crystal, symmetry, system, functional, remark, result, experimental value
Ti2CoAl, Cm, "tantalum replacing titanium (3-fold site), 1 in 18", MS-PBEl, -, D(E) averaged from about 0.4 eV below to about 0.4 eV above EF 0.867 states/eV per atom; spin polarization ratio near the Fermi energy -11.33 %; net spin magnetisation per cell 6.574 Bohr magnetons; largest on-site spin moment 0.920 Bohr magnetons, -
La3Zn2Al(1 1 0), P4/mmm, 7.8 Å film, BEEF-vdW, -, calculated band gap 0.00 eV, -
AgLiCdSiSeS3, P1, -, HSE06, -, 50th-percentile optical transition energy 7.352 eV; mixing enthalpy with respect to I-4 AgLiCdSiS4 and I-4 AgLiCdSiSe4 2.773 meV atom⁻¹, -
Ge5Si3, Amm2, "neutral germanium vacancy (site 1 of 4), 48-atom cell", r²SCAN, -, mean radial displacement of the defect's first coordination shell (positive outward) -0.235 Å; maximum atomic displacement in the host lattice 0.393 Å, -
C15 LaRh2, -, "nickel replacing rhodium, 1 in 16", r²SCAN, -, cell parameter a 7.630 Å; mean dopant-site bond length (CN = 6) 2.629 Å; volume change per atom -0.861 %, -
Pd3Pb2Se2, R-3m, "germanium replacing lead (6-fold site), 1 in 8", HSE06, -, D(E) averaged from about 0.4 eV below to about 0.4 eV above EF 0.276 states/eV per atom, -
UBi2, P4/nmm, "(001) surface, 8.8 Å film", HSE06, not the ground state, D(E) averaged from about 0.2 eV below to about 0.2 eV above EF 0.535 states/eV per atom; spin polarization ratio near the Fermi energy -10.65 %; largest on-site spin moment 2.600 Bohr magnetons, -
RaAs2O6(10-11), P-31m, 3.5 Å film, BEEF-vdW, -, ionization potential 6.89 eV, -
Pd2AgSn4, R-3m, -, PBEsol, -, GH 25.45 GPa; E_Hill 69.73 GPa; second-order elastic constant C11 113.8 GPa; second-order elastic constant C12 78.45 GPa; second-order elastic constant C13 69.33 GPa; second-order elastic constant C33 144.0 GPa, -
CsYHgSe3(1 1 0), Cmcm, 12.2 Å film, HSE06, -, ionization potential 5.63 eV, -
La3In4Ge, I4/mcm, "neutral indium vacancy, 32-atom cell", PBEsol, -, D(E) averaged from about 0.4 eV below to about 0.4 eV above EF 0.669 states/eV per atom, -
CoCu, R3m, -, EAM (force field), -, bulk modulus 140 GPa, -
Ni5Zn2As, I4/mmm, "(100) surface, 5.4 Å film", PBEsol, -, surface energy σ 1.88 J m-2, -
WSTe, -, ultrathin sheet, PBEsol, -, electron affinity χ 3.71 eV, -
Y2InN(0 0 1), Cmcm, 12.0 Å film, r2SCAN+SOC, doubtful: it includes the strain energy of another functional's geometry, surface energy σ 0.99 J m-2, -
MgCdI4, R-3m, "indium replacing cadmium, 1 in 4", DSH, doubtful, calculated largest energy gap near the Fermi level 1.587 eV, -
MgMnAu14, P4/mmm, "neutral magnesium on the gold site (site 3 of 5), 32-atom cell", PBEsol+DMFT, -, largest long-lived d-shell local moment in the paramagnetic state 3.913 Bohr magnetons; highest instantaneous on-site magnetic moment of the d electrons 3.987 Bohr magnetons, -
YGaI, P-3m1, "ultrathin sheet, 1 layer", LDA, -, electron work function 4.39 eV, -
Na2Fe2OSe2, I4/mmm, -, PBEsol, -, D(E) averaged from about 0.4 eV below to about 0.4 eV above EF 0.586 states/eV per atom; spin polarization ratio near the Fermi energy -39.73 %; largest on-site spin moment 3.119 Bohr magnetons, "ordered moment 3 μB (powder, for Fe, 57Fe Mössbauer hyperfine field extrapolated to 0 K)"
Ti3Pt2NiGe3, P3m1, "(11-20) surface, 4.1 Å film", PET-OMat-S (machine-learned potential), -, surface energy σ 1.74 J m-2, -
YbCoO3(1 0 0), Pnma, 10.8 Å film, SCAN, doubtful: it includes the strain energy of another functional's geometry, surface energy σ 2.01 J m-2, -
Ca3Ir4Ge4, I-43m, -, PBEsol, -, D(E) averaged from about 0.4 eV below to about 0.4 eV above EF 0.423 states/eV per atom, -
rhombohedral barium bismuthate(10-10), -, 7.1 Å film, PET-MAD-S 1.6 (machine-learned potential), -, surface energy σ 0.80 J m-2, -
YZnNiGe2, I-4m2, "(100) surface, 8.0 Å film", HSE06, -, electron work function 4.07 eV, -